Ti4Zn3Hg (I4/mmm); r2SCAN meta-GGA; density of electronic states g(E) within roughly 0.2 eV on either side of the Fermi level: 0.514 states/eV per atom; spin polarisation in the vicinity of the Fermi level: 16.29 %; highest spin magnetic moment among all atomic sites: 0.841 μB
Ti2TaNbRu4 (P4/mmm, #123); rev-vdW-DF2; density of electronic states g(E) within roughly 0.2 eV on either side of the Fermi level: 1.026 states/eV per atom
Ta2NbIr (Fm-3m, #225); HSE06 hybrid DFT; density of electronic states g(E) within roughly 0.2 eV on either side of the Fermi level: 0.217 states/eV per atom; avg. Fermi velocity vF: 3.990 10⁵ m/s
Ti2CuGe (P4/mmm, #123), (001)-plane biaxial strain: -1%; optPBE-vdW; density of electronic states g(E) within roughly 0.2 eV on either side of the Fermi level: 1.013 states/eV per atom; avg. Fermi velocity vF: 2.603 10⁵ m/s; strain energy Es: 1.065 meV per atom; mean in-plane normal stress in the tension-positive convention: -1.092 GPa
LaAu2Zn2 (I4/mmm, #139), [001] axis strained uniaxially by +0.5%; r²SCAN-L; density of electronic states g(E) within roughly 0.2 eV on either side of the Fermi level: 0.589 states/eV per atom
TaPtGa (P63/mmc, #194); r²SCAN+SOC; density of electronic states g(E) within roughly 0.2 eV on either side of the Fermi level: 0.622 states/eV per atom
Ta (Im-3m, #229); AM05; density of electronic states g(E) within roughly 0.2 eV on either side of the Fermi level: 1.357 states/eV per atom; avg. Fermi velocity vF: 5.898 10⁵ m/s; direction-averaged ωp: 8.866 eV; directionally averaged resistivity–mean free path product: 4.229 10⁻¹⁶ Ω m²; vs observed: plasma energy = 7.2 eV (295 K, Drude fit)
Pb2CaSbBr2Cl (P4/mmm, #123); OFR2; density of electronic states g(E) within roughly 0.2 eV on either side of the Fermi level: 0.150 states/eV per atom
Ti3PtN (Pm-3m, #221), at the lattice parameters of Cr3PtN; HSE06 hybrid DFT; density of electronic states g(E) within roughly 0.2 eV on either side of the Fermi level: 0.253 states/eV per atom
MgYAu2Cd2 (P-3m1, #164), (0001)-plane biaxial strain: +1%; LDA+SOC; density of electronic states g(E) within roughly 0.2 eV on either side of the Fermi level: 0.491 states/eV per atom
IrPd2NiGe2 (P-4m2, #115); DFT (PBEsol); density of electronic states g(E) within roughly 0.2 eV on either side of the Fermi level: 0.386 states/eV per atom; G_VRH: 49.90 GPa; polycrystalline Young's modulus (Hill): 137.8 GPa; single-crystal elastic constant C11: 231.5 GPa; single-crystal elastic constant C12: 168.2 GPa; single-crystal elastic constant C13: 156.5 GPa
NbPt2Cu (Pmmm, #47); EV93; density of electronic states g(E) within roughly 0.2 eV on either side of the Fermi level: 0.542 states/eV per atom; avg. Fermi velocity vF: 5.303 10⁵ m/s
YSi2 (P6/mmm), +3.6% uniaxial strain along [1-100]; DFT (PBEsol); density of electronic states g(E) within roughly 0.2 eV on either side of the Fermi level: 0.487 states/eV per atom; avg. Fermi velocity vF: 7.155 10⁵ m/s; σ_uniaxial (tensile > 0): -1.171 GPa
Ba2RuZnO6 (Fm-3m, #225); DFT (PBEsol) (remark: not the ground state); density of electronic states g(E) within roughly 0.2 eV on either side of the Fermi level: 0.518 states/eV per atom; spin polarisation in the vicinity of the Fermi level: 86.78 %; highest spin magnetic moment among all atomic sites: 1.024 μB
ZrN (P63/mmc); WC; density of electronic states g(E) within roughly 0.2 eV on either side of the Fermi level: 0.279 states/eV per atom; avg. Fermi velocity vF: 4.842 10⁵ m/s
CaSc2Pd3 (P4/mmm, #123); r2SCAN meta-GGA; density of electronic states g(E) within roughly 0.2 eV on either side of the Fermi level: 0.580 states/eV per atom
inverse perovskite Sc3InN, [111] axis strained uniaxially by -3%; mBEEF; density of electronic states g(E) within roughly 0.2 eV on either side of the Fermi level: 0.481 states/eV per atom; strain energy Es: 11.29 meV per atom; σ_uniaxial (tensile > 0): -6.375 GPa
D022 NbGa3, [001] axis strained uniaxially by +1.6%; HSE06 hybrid DFT; density of electronic states g(E) within roughly 0.2 eV on either side of the Fermi level: 0.103 states/eV per atom; strain energy Es: 3.295 meV per atom; σ_uniaxial (tensile > 0): 4.155 GPa
Zr3Ga (Pm-3n, #223), at the lattice parameters of Ti3Ga; MS2; density of electronic states g(E) within roughly 0.2 eV on either side of the Fermi level: 0.998 states/eV per atom
InGeTe2 (R-3m, #166), (0001)-plane biaxial strain: +3%; DFT (PBEsol); density of electronic states g(E) within roughly 0.2 eV on either side of the Fermi level: 0.427 states/eV per atom; avg. Fermi velocity vF: 7.624 10⁵ m/s; direction-averaged ωp: 5.444 eV; in-plane Drude plasma frequency: 5.252 eV; unscreened plasma frequency along c: 5.809 eV; directionally averaged resistivity–mean free path product: 15.18 10⁻¹⁶ Ω m²
ZrInGa2 (I-4m2), on the lattice of ZrInAl2; WC; density of electronic states g(E) within roughly 0.2 eV on either side of the Fermi level: 0.310 states/eV per atom; avg. Fermi velocity vF: 6.870 10⁵ m/s
Rh5Cd (P4/mmm), +2.4% uniaxial strain along [110], other dimensions held; HSEsol; density of electronic states g(E) within roughly 0.2 eV on either side of the Fermi level: 0.874 states/eV per atom; strain energy Es: 9.139 meV per atom; σ_uniaxial (tensile > 0): 8.599 GPa
ScPt5S (P4/mmm, #123); DFT (PBEsol); density of electronic states g(E) within roughly 0.2 eV on either side of the Fermi level: 0.414 states/eV per atom; G_VRH: 56.20 GPa; polycrystalline Young's modulus (Hill): 154.4 GPa; single-crystal elastic constant C11: 271.0 GPa; single-crystal elastic constant C12: 199.4 GPa; single-crystal elastic constant C13: 160.1 GPa
MoSiC2 (R3m, #160); r2SCAN meta-GGA; density of electronic states g(E) within roughly 0.2 eV on either side of the Fermi level: 0.359 states/eV per atom; avg. Fermi velocity vF: 3.182 10⁵ m/s; direction-averaged ωp: 2.990 eV; in-plane Drude plasma frequency: 3.377 eV; unscreened plasma frequency along c: 2.003 eV; directionally averaged resistivity–mean free path product: 20.35 10⁻¹⁶ Ω m²